r2SCAN meta-GGA gives Ti3PdSi4 in Pm (+2% biaxial strain in the (001) plane) an out-of-plane strain normal to (001) of -2.764 %.

PW91 predicts that Heusler CuRh2Sn in Fm-3m has a ΔEf of -0.32 eV per atom.

GGA-PBEsol gives rhombohedral InAl3P2As2 in R3m a reciprocal of the direction-averaged inverse hole effective mass of 0.261 m0.

DFT-LDA gives TiMoGe in R3m a DOS near EF (about ±0.2 eV) of 0.980 states/eV per atom and a mean magnitude of the group velocity on the Fermi surface of 2.932 10⁵ m/s.

DFT-LDA predicts that GePbCSn in R3m has a volume of 23.2 Å3/atom.

RPBE predicts that monoclinic Co2Ni2GeSi3 in Pm has a volume of 12.6 Å3/atom.

PET-OMat-S+D3(BJ) (machine-learned potential) predicts that hexagonal MoSeTe in P-6m2 (+1.5% equibiaxial strain in (0001)) has an elastic strain energy of 5.404 meV/atom and an average in-plane normal stress (+ tensile, − compressive) of 2.561 GPa.

rSCAN predicts that a two-dimensional crystal of tungsten(IV) sulfide has a CBM depth below vacuum of 4.04 eV.

GGA-PBE gives Pb2HfTiO6 in P4mm a D_calc of 8.797 g cm⁻³, a mean nearest-neighbor separation of 2.053 Å, a lattice constant a of 5.677 Å and an average distance from the Hf site to its 5 nearest neighbors of 2.067 Å.

GGA-PBE predicts that cubic perovskite lead titanium oxide (Pmmm prior to relaxation) has a softest optical mode frequency at q = 0 (negative if unstable) of -183.6 cm⁻¹ and an average high-frequency dielectric constant of 8.545. As measured, PbTiO3 (P4mm) has an electronic permittivity of 7 (300 K).

PET-MAD-S 1.6 (machine-learned potential) predicts that hexagonal AgIn in P-6m2 (+2.25% strain along [11-20], no Poisson relaxation) has a softest optical mode frequency at q = 0 (negative if unstable) of 67.68 cm⁻¹.

AM05 gives CsCl-type MgPd (+1% uniaxial deformation along [001]) a DOS near EF (about ±0.2 eV) of 0.409 states/eV per atom, an elastic strain energy of -0.451 meV/atom and a longitudinal stress in uniaxial tension (+) or compression (−) of -0.251 GPa.

MACE-MPA-0 (machine-learned potential) gives cubic VCoSi in F-43m a bulk modulus B of 193 GPa.

GGA-PBEsol predicts that Ti2WMoAl12 in I4/mmm (at 6 GPa) has a lattice constant a of 5.287 Å, a cell length c of 16.56 Å, a D_calc of 5.017 g cm⁻³, a mean nearest-neighbor separation of 2.643 Å, a minimum first-shell coordination distance d_min of Al of 2.643 Å and a maximum first-shell bond length around aluminum of 2.801 Å.

PBE+D3 predicts that demicheleite-(Br) (bismuth thiobromide) (-1.5% equibiaxial strain in (100)) has a volume of 27.6 Å3/atom. When unstrained BiSBr (Pnma) is measured, the volume is 26.00 Å³/atom (diffraction).

GGA-PBE predicts that Cs2CaSnBr6 in P4/mmm (at 1 GPa) has a (V − V0)/V0 of -4.529 %.

PET-OMAD-S (machine-learned potential) gives orthorhombic ordered SnS0.25Se0.75 in Pmmm a volume of 25.7 Å3/atom.

PBE+U predicts that Gd2PtCd2In6 in P4/mmm has a lattice constant a of 4.702 Å and a cell length c of 12.07 Å.

GGA-PBE predicts that rhombohedral NaLiSb2F12 in R-3m (remark: doubtful: it includes the strain energy of another functional's geometry) has a ΔEf of -2.52 eV per atom.

MACE-MPA-0 (machine-learned potential) predicts that MoSi2C3 in Imm2 (-0.75% uniaxial strain along [100]) has an elastic strain energy of 0.559 meV/atom and a longitudinal stress in uniaxial tension (+) or compression (−) of -2.094 GPa.

GGA-PBEsol gives BiSbTe4 in P-6m2 a volume of 31.1 Å3/atom.

r²SCANh gives rhombohedral GaLuO3 in R3 (same cell size and shape as GaScO3) a computed bandgap of 5.08 eV.

GGA-PBEsol gives YSc2AlN4 in I4/mmm (at 6 GPa) a lattice constant a of 4.518 Å, a cell length c of 8.717 Å, a D_calc of 4.886 g cm⁻³ and a mean nearest-neighbor separation of 2.126 Å.

HSE06@PBE gives Zn2SeTe in Pm a computed bandgap of 1.93 eV. Experiment gives ZnSe0.5Te0.5 (alloy, F-43m) a band gap of 2.12 eV.